demicheleite-(Br) (BiSBr) (Pnma): theory against experiment

Volume. Calculations give 26.8 Å³/atom with DFT-PBEsol, 29.98 Å³/atom with LAK, 26.9 Å³/atom with SevenNet-l3i5+D3(BJ) (machine-learned potential), 28.83 Å³/atom with DFT-r2SCAN, 30.26 Å³/atom with PBE0, 29.47 Å³/atom with DFT-HSE06, 26.84 Å³/atom with PET-OMat-S+D3(BJ) (machine-learned potential), 28.3 Å³/atom with SCAN, 26.05 Å³/atom with revPBE+D3, 26 Å³/atom with revPBE+D3(BJ), 25.36 Å³/atom with PBEsol+D3, 28.36 Å³/atom with MS2, 27.35 Å³/atom with r²SCAN+rVV10 and 25.53 Å³/atom with DFT (LDA). In the lab it is 26.00 Å³/atom (diffraction).

Highest zone-center phonon (calculated without LO-TO splitting). Calculations give 297 cm⁻¹ with r²SCAN+rVV10, 271.5 cm⁻¹ with rVV10, 298 cm⁻¹ with r²SCAN+D4, 298.2 cm⁻¹ with r²SCAN+D3(BJ) and 285.6 cm⁻¹ with PBE+D3(BJ). Measurements give 287 cm⁻¹ (at room temperature, by Raman spectroscopy, on crystals) and 286.7 cm⁻¹ (Raman spectroscopy).

Formation energy. Calculations give -0.578 eV/atom with BEEF-vdW, -0.636 eV/atom with r²SCANh, -0.52 eV/atom with SCAN, -0.569 eV/atom with DFT (LDA), -0.599 eV/atom with OFR2, -0.642 eV/atom with DFT-r2SCAN, -0.586 eV/atom with PBE0, -0.593 eV/atom with vdW-DF2, -0.591 eV/atom with vdW-DF-cx, -0.592 eV/atom with vdW-DF3-opt2, -0.652 eV/atom with r²SCAN-L, -0.601 eV/atom with revTPSS, -0.655 eV/atom with r²SCAN+rVV10 and -0.577 eV/atom with DFT-HSE06. Measurements give -168 kJ/mol, or -0.581 eV per atom (formation enthalpy, give or take 0.02, at 298 K, from decomposition pressures).

Band gap. Calculations give 1.78 eV with rVV10, 3.00 eV with evGW0, on the r²SCAN+rVV10 structure, 2.63 eV with HSE06@PBE, 2.05 eV with HSE06 with spin-orbit coupling, 3.39 eV with PBE0, 7.11 eV with LC-ωPBE, on the r²SCAN+rVV10 structure, 2.68 eV with GW (G0W0@PBEsol), 2.22 eV with an optimally tuned hybrid with spin-orbit coupling, on the r²SCAN+rVV10 structure, 3.33 eV with PBE0, on the r²SCAN+rVV10 structure, 2.06 eV with OFR2, 2.22 eV with an optimally tuned hybrid with spin-orbit coupling, 2.88 eV with G0W0@r²SCAN, on the r²SCAN+rVV10 structure, 1.74 eV with DFT (LDA) and 1.63 eV with r²SCAN, corrected for spin-orbit coupling. Experiment gives 1.95 eV (experimental value quoted from Springer Materials) and 1.96 eV (optical gap, optical absorption).

Density. Calculations give 6.66 g/cm³ with vdW-DF-cx, 6.629 g/cm³ with PBE+D3(BJ), 6.469 g/cm³ with r²SCAN+D3(BJ), 6.51 g/cm³ with optB86b-vdW, 6.4 g/cm³ with r²SCAN+D4, 6.5 g/cm³ with r²SCAN+rVV10, 6.47 g/cm³ with rev-vdW-DF2 and 6.47 g/cm³ with r²SCAN+D3. Experiment gives 6.83 g/cm³ (298 K, X-ray).